Calculated properties

FrAs4O6Cl (P6/mmm) by DD-r²SCANH with spin-orbit coupling → energy by which the lowest direct gap exceeds the band gap with the DD-r2SCANH functional 0.20 eV
BaMgF4 (barium magnesium fluoride) (#36) by DD-r²SCANH with spin-orbit coupling → energy by which the lowest direct gap exceeds the band gap with the DD-r2SCANH functional 0.00 eV
tetragonal silver indium sulfide by r²SCAN+rVV10 → mass density 4.91 g cm⁻³, E_hull (compound itself excluded from the hull) -10 meV atom⁻¹, energy of cohesion 3.55 eV atom⁻¹; vs experiment: density 5 g/cm³ (chalcopyrite, low-temperature form)
ZnNaAs (#129) by HSE → calculated smallest direct band-gap energy Eg,dir 1.28 eV
Y2Li3AsP2 (#166) by HSE → calculated smallest direct band-gap energy Eg,dir 1.22 eV
NiHfAs (#62) by r²SCAN → magnetic moment 0.00 μB/atom
InGeI3 (Pnma) by HSE → calculated smallest direct band-gap energy Eg,dir 2.56 eV
CdNa2O2 (#15) by HSE → cell volume per atom 15.1 Å3/atom
Al3Mg8Ag3S14 (#4), compare: mixture by DFT-LDA → volume in the local-density approximation 21.32 Å3/atom, E_f (LDA) -1.163 eV atom⁻¹
NbS2Br2 (#2) by r²SCAN+D4 → E_f -1.02 eV atom⁻¹
Sr2CrMn2P3 (P3m1) by r²SCAN → cell volume per atom 22.2 Å3/atom
ZrHgF6 (#98) by r²SCAN → magnetic moment 0.00 μB/atom
Hf2CS MAX phase by r²SCAN → cell volume per atom 14.9 Å3/atom
CeSrF6 (#11), without spin polarization by r²SCAN → calculated smallest direct band-gap energy Eg,dir 2.61 eV
BeAs2 (#141) by r²SCAN → mass density 4.67 g cm⁻³, E_hull (compound itself excluded from the hull) 20 meV atom⁻¹, energy of cohesion 3.40 eV atom⁻¹, DOS(EF) 0.01 per eV per atom
TaBO4 (tantalum borate) (#82) by r²SCAN → magnetic moment 0.00 μB/atom
In8PtSc2 (#123) by r²SCAN → mass density 8.10 g cm⁻³, E_hull (compound itself excluded from the hull) 17 meV atom⁻¹, energy of cohesion 3.43 eV atom⁻¹, DOS(EF) 0.39 per eV per atom
CaC2 (Cmcm) by r²SCAN → cell volume per atom 12.8 Å3/atom; vs experiment: CaC2 (P-1): volume 16.32 Å³/atom (diffraction)
Al3Cu3ScY2 (#38) by r²SCAN → cell volume per atom 18.2 Å3/atom
ordered Mg0.8Cd0.2S (#82) by DD-RSH-CAM with spin-orbit coupling → calculated electronic band gap 4.97 eV
Hf3Ir3Ge2Sb (P-62m) by r²SCAN → mass density 14.71 g cm⁻³, energy of cohesion 6.41 eV atom⁻¹, DOS(EF) 0.432 per eV per atom
BaHfF6 (barium hexafluorohafnate) (#148) by PBE0 → E_f -4.04 eV atom⁻¹
RbTlS (C2/m) by GGA-PBEsol → cell volume per atom 34.4 Å3/atom
Ti2CsTe3 (#123) by r²SCAN (remark: the magnetic order is undecided) → largest site-resolved magnetic moment 1.24 Bohr magnetons, magnetization 0.16 T, magnitude of the spin polarization at the Fermi level 82 %, energetic preference for ferromagnetism over the lowest-lying alternative ordering 1 meV per magnetic atom